r2SCAN run on triclinic ordered In0.625Ga0.375Sb [P1, no. 1], Si_{Ga} center (site 3 of 3), 1/6 substitution finished: lattice constant a = 4.548 Å, lattice constant b = 7.839 Å, lattice constant c = 15.67 Å, mean distance from the doped site to its 4 nearest neighbours = 2.662 Å, change in volume per atom = 0.300 %
r2SCAN run on orthorhombic Sc4PSeS2 [Imma, no. 74] finished: lattice constant a = 7.495 Å, lattice constant b = 10.64 Å, lattice constant c = 7.543 Å, density = 3.908 g/cm³, mean distance to the nearest neighbour = 2.620 Å, mean distance from Se to its 6 nearest neighbours = 2.660 Å
r2SCAN run on tetragonal Y3Si2 [P4/mbm, no. 127], Al_{Si} center, 6.25% Al substitution finished: lattice constant a = 7.511 Å, lattice constant c = 4.262 Å, mean distance from the doped site to its nearest neighbour = 2.508 Å, change in volume per atom = 0.797 %
r2SCAN run on triclinic PdK4P2S8 [P-1, no. 2] finished: lattice constant a = 6.419 Å, lattice constant b = 6.903 Å, lattice constant c = 9.043 Å [experimental value: a = 6.38, b = 6.897, c = 8.999 Å (on the paper's own axes)]
PBEsol run on rhombohedral ordered GeS0.5Te0.5 [R3m, no. 160] finished: lattice constant a = 3.969 Å, lattice constant c = 19.73 Å, density = 5.641 g/cm³, mean distance to the nearest neighbour = 2.701 Å, shortest distance between two atoms = 2.596 Å
r2SCAN+rVV10 run on trigonal CrMo2S2Se4 [P3m1, no. 156], Sb_{Se} center (site 2 of 4), 1/16 substitution finished: lattice constant a = 3.287 Å, lattice constant c = 19.68 Å, mean distance from the doped site to its 3 nearest neighbours = 2.775 Å
r2SCAN run on Sc5GeS5 [C2/m] finished: lattice constant a = 11.77 Å, lattice constant b = 5.259 Å, lattice constant c = 7.435 Å, density = 3.480 g/cm³, mean distance to the nearest neighbour = 2.597 Å, β of the conventional cell = 108.4 °
PBEsol run on orthorhombic Gd2S3 [Pnma, no. 62], Se_{S} center (site 3 of 3), 1/24 substitution finished: lattice constant a = 7.261 Å, lattice constant b = 3.906 Å, lattice constant c = 15.08 Å, mean distance from the doped site to its 6 nearest neighbours = 2.896 Å, change in volume per atom = 0.621 %
r2SCAN run on rhombohedral TiAg3F7 [R3m, no. 160], Bi_{Ti} center, 1/4 substitution finished: lattice constant a = 7.299 Å, lattice constant c = 9.730 Å, mean distance from the doped site to its 7 nearest neighbours = 2.305 Å, change in volume per atom = 2.927 %
r2SCAN run on tetragonal Zn2SrP2 [I4/mmm, no. 139] finished: lattice constant a = 3.924 Å, lattice constant c = 13.00 Å
r2SCAN run on cubic AlCuPtRh [F-43m, no. 216], Ga_{Pt} center, 1/8 substitution finished: lattice constant a = 5.971 Å, mean distance from the doped site to its 8 nearest neighbours = 2.620 Å, change in volume per atom = 0.101 %
r2SCAN run on SrAg4Zn [P3m1] finished: lattice constant a = 5.748 Å, lattice constant c = 4.416 Å
r2SCAN run on tetragonal ordered Ir3In0.5Al0.5 [P4/mmm, no. 123], Co_{Ir} center (next to 4 In and 8 Ir), 1/24 substitution finished: lattice constant a = 3.902 Å, lattice constant c = 7.719 Å, mean distance from the doped site to its 12 nearest neighbours = 2.772 Å, change in volume per atom = -0.438 %
PBEsol run on trigonal Al3NiRu2U3 [P31m, no. 157] finished: lattice constant a = 6.762 Å, lattice constant c = 3.941 Å
r2SCAN run on orthorhombic IrCaSr2 [Pnma, no. 62], Fe_{Ir} center, 1/8 substitution finished: lattice constant a = 7.927 Å, lattice constant b = 9.921 Å, lattice constant c = 6.950 Å, mean distance from the doped site to its 8 nearest neighbours = 3.281 Å, change in volume per atom = 1.584 %
PBEsol run on ZnPdMg3, film with its surfaces parallel to the (110) planes, with a thickness of about 9 Å, orientation given in the ordered crystal's own axes finished: lattice constant a = 5.685 Å, lattice constant b = 7.099 Å, mean distance to the nearest neighbour = 2.679 Å, height between the outermost atoms = 7.287 Å